First-principles data

Compound  Symmetry  Theory  Longitudinal sound speed c_l [km/s]  S-wave velocity V_S [km/s]  Debye temp. [K]  expt.
BaMn2As2  I4/mmm  revPBE+D3  4.01  2.38  283  Debye temperature 246 K (tetragonal ThCr2Si2-type, calorimetric, low-temperature heat capacity)